Computed values

rhombohedral Sr₃SeCl₄ (R3̄m, rhombohedral) by DFT-PBE -> D_calc 3.37 g/cm3, energy relative to the most stable decomposition products 26 meV/atom, cohesive energy 4.04 eV atom⁻¹
cubic EuSO₄ (F4̄3m, cubic) by r2SCAN+U, with Eu²⁺ and U = 5 eV -> position of the lowest unoccupied 4f level (r2SCAN+U) 11.9 eV, position of the highest occupied 4f level (r2SCAN+U) 0.7 eV
monoclinic ThTe₃ (P2₁/m, monoclinic) by vdW-DF-cx -> net magnetic moment μ 0.0 μB/atom
tetragonal BeGeAs₂ (I4̄2d, tetragonal) by r2SCANh -> calculated direct band gap 1.83 eV, D_calc 4.89 g/cm3, energy relative to the most stable decomposition products -68 meV/atom
AgCoCrS3 (R3m) by DFT-r2SCAN -> atomic volume 19 A^3/atom
hexagonal WCoB (P6̄2m, hexagonal) by DFT-r2SCAN -> atomic volume 10 A^3/atom; vs measured: WCoB (Pnma): volume = 10.20 Å³/atom (diffraction)
orthorhombic Ca₅GeAs₂ (Cmcm, orthorhombic) by r2SCAN+rVV10 -> D_calc 3.28 g/cm3, cohesive energy 3.79 eV atom⁻¹, density of states at the Fermi level 0.042 per eV per atom
tetragonal CaMoN₂ (I4̄2d, tetragonal) by DFT-PBE -> atomic volume 14 A^3/atom